{"compound": "tetragonal potassium fluoroborate", "space_group": "I-42m, #121", "method": "r2SCAN+rVV10", "remark": "without LO-TO splitting", "maximum zone-center phonon frequency (no LO-TO splitting) [cm-1]": 1044}
{"compound": "monoclinic AgSb2Se3Br", "space_group": "C2/m, #12", "method": "r2SCAN+rVV10", "remark": "without LO-TO splitting", "maximum zone-center phonon frequency (no LO-TO splitting) [cm-1]": 202}
{"compound": "monoclinic Lu3Al2F15", "space_group": "P2/c, #13", "method": "DFT (r2SCAN)", "remark": "without LO-TO splitting", "maximum zone-center phonon frequency (no LO-TO splitting) [cm-1]": 645}
{"compound": "rhombohedral MoP2H", "space_group": "R-3m, #166", "method": "r2SCAN+rVV10", "remark": "without LO-TO splitting", "maximum zone-center phonon frequency (no LO-TO splitting) [cm-1]": 2387}
{"compound": "trigonal rubidium aluminum molybdate", "space_group": "P-3m1, #164", "method": "hybrid DFT (HSE06)", "remark": "without LO-TO splitting", "maximum zone-center phonon frequency (no LO-TO splitting) [cm-1]": 1040}
{"compound": "NaBiSe2", "space_group": "R-3m", "method": "DFT (r2SCAN)", "remark": "without LO-TO splitting", "maximum zone-center phonon frequency (no LO-TO splitting) [cm-1]": 169}
{"compound": "monoclinic TaSbO4", "space_group": "Cc, #9", "method": "DFT (r2SCAN)", "remark": "without LO-TO splitting", "maximum zone-center phonon frequency (no LO-TO splitting) [cm-1]": 930}
{"compound": "orthorhombic CsBiHgSe3", "space_group": "Cmcm, #63", "method": "r2SCAN+rVV10", "remark": "without LO-TO splitting", "maximum zone-center phonon frequency (no LO-TO splitting) [cm-1]": 181}
{"compound": "monoclinic lead bromide iodide", "space_group": "P21/m, #11", "method": "r2SCAN+rVV10", "remark": "without LO-TO splitting", "maximum zone-center phonon frequency (no LO-TO splitting) [cm-1]": 122}
{"compound": "orthorhombic CsAgBr2", "space_group": "Cmcm, #63", "method": "r2SCAN+rVV10", "remark": "without LO-TO splitting", "maximum zone-center phonon frequency (no LO-TO splitting) [cm-1]": 156}
{"compound": "dolomite-type SrSn(BO3)2", "space_group": "R-3, #148", "method": "DFT (r2SCAN)", "remark": "without LO-TO splitting", "maximum zone-center phonon frequency (no LO-TO splitting) [cm-1]": 1241}
{"compound": "tetragonal thallium tetrafluoroaluminate", "space_group": "I4/mcm, #140", "method": "hybrid DFT (HSE06)", "remark": "without LO-TO splitting", "maximum zone-center phonon frequency (no LO-TO splitting) [cm-1]": 650}
{"compound": "trigonal AgScS2", "space_group": "P-3m1, #164", "method": "r2SCAN+rVV10", "remark": "without LO-TO splitting", "maximum zone-center phonon frequency (no LO-TO splitting) [cm-1]": 326}
{"compound": "orthorhombic NaBP2O7", "space_group": "Pcca, #54", "method": "r2SCAN+rVV10", "remark": "without LO-TO splitting", "maximum zone-center phonon frequency (no LO-TO splitting) [cm-1]": 1311}
{"compound": "monoclinic IrSiAs3", "space_group": "P21, #4", "method": "DFT (r2SCAN)", "remark": "without LO-TO splitting", "maximum zone-center phonon frequency (no LO-TO splitting) [cm-1]": 424}
{"compound": "monoclinic Sr2HfZrO6", "space_group": "P21/c, #14", "method": "DFT (r2SCAN)", "remark": "without LO-TO splitting", "maximum zone-center phonon frequency (no LO-TO splitting) [cm-1]": 801}
{"compound": "SrPr2Sc2O7", "space_group": "I4/mmm", "method": "DFT (r2SCAN)", "remark": "without LO-TO splitting", "maximum zone-center phonon frequency (no LO-TO splitting) [cm-1]": 697}
{"compound": "Cs2Na3(CN2)2(N3)", "space_group": "Fmm2", "method": "DFT (r2SCAN)", "remark": "without LO-TO splitting", "maximum zone-center phonon frequency (no LO-TO splitting) [cm-1]": 2148}
{"compound": "rhombohedral CeZr2N4", "space_group": "R-3m, #166", "method": "DFT (r2SCAN)", "remark": "without LO-TO splitting", "maximum zone-center phonon frequency (no LO-TO splitting) [cm-1]": 615}
{"compound": "orthorhombic CsVTeO6", "space_group": "Ima2, #46", "method": "hybrid DFT (HSE06)", "remark": "without LO-TO splitting", "maximum zone-center phonon frequency (no LO-TO splitting) [cm-1]": 1059}
{"compound": "orthorhombic HfOBr2", "space_group": "Immm, #71", "method": "DFT (r2SCAN)", "remark": "without LO-TO splitting", "maximum zone-center phonon frequency (no LO-TO splitting) [cm-1]": 457}
{"compound": "hexagonal barium carbonate", "space_group": "P63mc, #186", "method": "DFT (r2SCAN)", "remark": "without LO-TO splitting", "maximum zone-center phonon frequency (no LO-TO splitting) [cm-1]": 1445, "experimental value": "BaCO3 (Pnma): highest zone-centre phonon 1520 cm⁻¹ (unpolarised Raman)"}
{"compound": "trigonal potassium scandium molybdate", "space_group": "P-3m1, #164", "method": "DFT (r2SCAN)", "remark": "without LO-TO splitting", "maximum zone-center phonon frequency (no LO-TO splitting) [cm-1]": 986}
{"compound": "BiPaO4", "space_group": "R-3m", "method": "DFT (r2SCAN)", "remark": "without LO-TO splitting", "maximum zone-center phonon frequency (no LO-TO splitting) [cm-1]": 589}
{"compound": "triclinic ZrO(C4O4)", "space_group": "P1, #1", "method": "r2SCAN+rVV10", "remark": "without LO-TO splitting", "maximum zone-center phonon frequency (no LO-TO splitting) [cm-1]": 1853}
{"compound": "Tl2I3Br", "space_group": "I4mm", "method": "r2SCAN+rVV10", "remark": "without LO-TO splitting", "maximum zone-center phonon frequency (no LO-TO splitting) [cm-1]": 169}
{"compound": "orthorhombic NaLi(BF4)2", "space_group": "Pmma, #51", "method": "DFT (r2SCAN)", "remark": "without LO-TO splitting", "maximum zone-center phonon frequency (no LO-TO splitting) [cm-1]": 1167}
{"compound": "monoclinic TaO2(OCN)", "space_group": "P21, #4", "method": "r2SCAN+rVV10", "remark": "without LO-TO splitting", "maximum zone-center phonon frequency (no LO-TO splitting) [cm-1]": 2352}
{"compound": "orthorhombic molybdenum(VI) oxide", "space_group": "Ima2, #46", "method": "r2SCAN+rVV10", "remark": "without LO-TO splitting", "maximum zone-center phonon frequency (no LO-TO splitting) [cm-1]": 1028, "experimental value": "MoO3 (Pnma): highest zone-centre phonon 1004 cm⁻¹ (298 K, b_u Mo-O stretch, infrared)"}
{"compound": "rhombohedral K7Na3Cl10", "space_group": "R-3m, #166", "method": "DFT (r2SCAN)", "remark": "without LO-TO splitting", "maximum zone-center phonon frequency (no LO-TO splitting) [cm-1]": 223}
{"compound": "BeTh2O4Se", "space_group": "Pbcm", "method": "hybrid DFT (HSE06)", "remark": "without LO-TO splitting", "maximum zone-center phonon frequency (no LO-TO splitting) [cm-1]": 779}
{"compound": "CsKSc2O4", "space_group": "Pm", "method": "DFT (r2SCAN)", "remark": "without LO-TO splitting", "maximum zone-center phonon frequency (no LO-TO splitting) [cm-1]": 526}